First-principles data

We ran DFT (PBEsol) on ordered Mg$_{0.4}$Cd$_{0.6}$S$_{0.8}$Se$_{0.2}$ in R3m (biaxial ε$_∥$ = -1.5%, (10$\bar{1}$0) plane) (remark: without LO-TO splitting) and found that its highest Γ-point phonon frequency is 372 cm^-1.
When NiZn$_2$Al$_6$ in P$\bar{6}$2m is calculated with HSE06 hybrid DFT (remark: without LO-TO splitting), the highest Γ-point phonon frequency is 323 cm^-1.
We ran DFT (PBEsol) on Ti$_2$PtNiGe$_2$ in R3m (remark: without LO-TO splitting) and found that its highest Γ-point phonon frequency is 295 cm^-1.
We ran HISS on phi-AgIn$_2$ (biaxial ε$_∥$ = -4.5%, (110) plane) (remark: without LO-TO splitting) and found that its highest Γ-point phonon frequency is 228 cm^-1.
We ran HSE06 hybrid DFT on RbIn$_2$ in Imma (remark: without LO-TO splitting) and found that its highest Γ-point phonon frequency is 114 cm^-1.
When ordered Cd$_{0.25}$Hg$_{0.25}$Zn$_{0.5}$Se in P3m1 (+6.75% [11$\bar{2}$0]/[1$\bar{1}$00] shear strain) is calculated with r2SCAN meta-GGA (remark: without LO-TO splitting), the highest Γ-point phonon frequency is 226 cm^-1.
When CTe$_2$ in Pa$\bar{3}$ (at a pressure of 6 GPa) is calculated with PET-OMat-S+D3(BJ) (machine-learned potential) (remark: without LO-TO splitting), the highest Γ-point phonon frequency is 1017 cm^-1.
We ran r²SCAN+D3(BJ)-ATM on Ruddlesden-Popper Sr2TiO4 in I4/mmm (+2.4% shear strain between [110] and [001]) (remark: without LO-TO splitting) and found that its highest Γ-point phonon frequency is 569 cm^-1. In experiments on unstrained Sr2TiO4 (I4/mmm), the highest zone-centre phonon is 578 cm⁻¹ (powder, Raman).